DFT results

monoclinic Sr$_{2}$La$_{2}$CuMnO$_{8}$ (space group No. 12) by r2SCAN+U => formation energy -2.85 eV per atom
tetragonal ordered Mg$_{0.5}$Zn$_{0.5}$Pd (space group No. 123) by r²SCAN => formation energy -0.67 eV per atom
BiFe2Si2O9 (space group P1) by r2SCAN+U+rVV10 => formation energy -2.13 eV per atom
orthorhombic gold gallium silicide Au$_{3}$GaSi (space group No. 63) by r²SCAN => formation energy 0.02 eV per atom
Mg17Ga12 (space group I-43m) by r²SCAN => formation energy -0.11 eV per atom
monoclinic C$_{12}$H$_{16}$K$_{2}$MgN$_{12}$O$_{16}$ (space group No. 12) by r2SCAN+rVV10 => formation energy -0.94 eV per atom
orthorhombic Ba$_{6}$Au$_{5}$ intermetallic (space group No. 71) by r²SCAN => formation energy -0.71 eV per atom
tavorite-type LiCr(PO$_{4}$)F by r2SCAN+U => formation energy -2.67 eV per atom
tetragonal rubidium barium plutonium fluoride Rb$_{2}$BaPuF$_{8}$ (space group No. 119) by r²SCAN => formation energy -3.72 eV per atom
orthorhombic YbPd intermetallic (space group No. 62) by r²SCAN => formation energy -0.84 eV per atom [measured: YbPd (Pm-3m): formation enthalpy -132 kJ/mol, or -0.684 eV/atom (Knudsen effusion mass loss and mass spectrometry)]
tetragonal zinc iron fluoride ZnFe$_{2}$F$_{6}$ (space group No. 136) by r2SCAN+U => formation energy -2.56 eV per atom
monoclinic ordered Rb₁.₅K₀.₅USe₃ (space group C2/m, No. 12) by r2SCAN+rVV10 => formation energy -1.56 eV per atom